Crystal & Space group & Case & Theory & Remark & Formation energy [eV per atom] & expt. \\
\hline
KAuAl$_{2}$O$_{4}$ & P$\bar{3}$m1, No. 164 & 2 + 2 superlattice & PBEsol & - & -2.07 & - \\
Cu$_{5}$Al & P$\bar{6}$2m, No. 189 & - & r2SCAN & - & -0.14 & - \\
ZrCu$_{2}$Ag$_{3}$ & Imm2, No. 44 & - & PBEsol & - & -0.02 & - \\
ScTi$_{3}$P$_{2}$ & I4mm, No. 107 & - & OFR2 & doubtful: it includes the strain energy of another functional's geometry & -1.11 & - \\
HfTiPd$_{2}$Ni$_{2}$Al$_{2}$ & Pmn2$_{1}$, No. 31 & 2 + 2 superlattice & TM & doubtful: it includes the strain energy of another functional's geometry & -0.64 & - \\
L21 FeCo$_{2}$Al & - & - & PBEsol & - & -0.35 & FeCo2Al (alloy, Pm-3m): formation enthalpy = -90 kJ/mol (298 K, high-temperature direct synthesis calorimetry) \\
HfZrGe2 & P21/m & 4 + 4 superlattice & vdW-DF3-opt1 & doubtful: it includes the strain energy of another functional's geometry & -0.78 & - \\
HfTiGe & P4/nbm, No. 125 & 2 + 2 superlattice & r²SCAN-L & doubtful: it includes the strain energy of another functional's geometry & -0.56 & - \\